Simulation summary

Crystal  Symmetry  System  observed  Method  Remark  Result
NSr2  R-3m  -  -  rVV10  without LO-TO splitting  ω_max(Γ) 349 cm⁻¹
AgAu3Pb  C2/c  -  -  hybrid DFT (HSE06)  -  calculated band gap 0.00 eV
CrMn2Pt  Fm-3m  -  -  DFT (r2SCAN)  doubtful  mean atomic volume 15.3 Å^3/atom
yavapaiite-type GeO8P2Sr  C2/m  (001)-plane biaxial strain: +1.2%  -  DFT (r2SCAN)  -  calculated minimum vertical band gap 5.236 eV
La2O4Pb  Cmcm  -  -  PBEsol+D3  doubtful: it includes the strain energy of another functional's geometry  formation energy -2.78 eV atom⁻¹
CoGe2MnY  I-4m2  -  -  DFT (r2SCAN)  -  magnetic moment 0.71 μB per atom
Ca2MoO5  C2  (001)-plane biaxial strain: -1.5%  -  hybrid DFT (HSE06)  -  maximum first-shell Ca–neighbour separation r_max 2.620 angstrom; (001) out-of-plane strain 1.035 %
Ag2MnO2Se2Sr2  I4/mmm  -  -  DFT (r2SCAN)  -  B0 70 GPa
BiCrSb  C2/m  lattice fixed to that of MoSbBi  -  hybrid DFT (HSE06)  -  electronic density of states near the Fermi level (within about 0.2 eV) 0.511 states/eV per atom
As3HfLaZn  P21/m  -  -  PET-MAD-S 1.6 (machine-learned potential)  -  formation energy -1.10 eV atom⁻¹
GaInSe2Te2Zn  C2  -  -  DFT (r2SCAN)  without LO-TO splitting  ω_max(Γ) 239 cm⁻¹
NiO3Sc  R-3c  -  -  DFT (r2SCAN)  -  formation energy -2.36 eV atom⁻¹
AlIn5N3Sb3  P3m1  -  -  hybrid DFT (HSE06)  -  electronic density of states near the Fermi level (within about 0.4 eV) 0.233 states/eV per atom
Cr4Ta5  I4/mmm  -  -  LAK  -  electronic density of states near the Fermi level (within about 0.2 eV) 0.823 states/eV per atom
Zn4AtI7  Cm  -  -  r2SCAN+rVV10  -  mean atomic volume 32.2 Å^3/atom
Bi4Ni3PtTi3  Cm  -  -  hybrid DFT (HSE06)  -  calculated band gap 0.46 eV
ordered Mg0.75Zn0.25Ge2O5  Pm  -  -  rigid-ion Morse (force field)  without LO-TO splitting  ω_max(Γ) 961 cm⁻¹
Al4CoPtRh2  R-3m  (0001) plane strained biaxially by +2%, remaining dimensions unchanged  -  DFT (r2SCAN)  -  magnetic moment 0.21 μB per atom
LaNd2SnO  P4/mmm  +2% biaxial strain in the (001) plane  -  DFT (r2SCAN)  -  mean atomic volume 25.8 Å^3/atom
ordered Cd0.5Zn0.5Se0.25Te0.75  P-4m2  -  -  mBJ  -  CBM effective mass 0.15 m_0
BPRu2Sc  Cmcm  lattice fixed to that of YRu2BP  -  PBEsol+U+SOC  -  electronic density of states near the Fermi level (within about 0.2 eV) 0.523 states/eV per atom
ordered La3In0.5Ga0.5  P-6m2  at p = 1 GPa  -  PET-MAD-S 1.6 (machine-learned potential)  -  mean atomic volume 30.3 Å^3/atom
FeNi2  P2/m  -  FeNi2 (alloy, Fm-3m): saturation moment per atom 1.444 μB (2 K, SQUID)  DFT (PBEsol)  -  magnetic moment 1.28 μB per atom
ordered LiAl0.25Ga0.75O2  P1  -  -  HSE12  -  calculated band gap 5.99 eV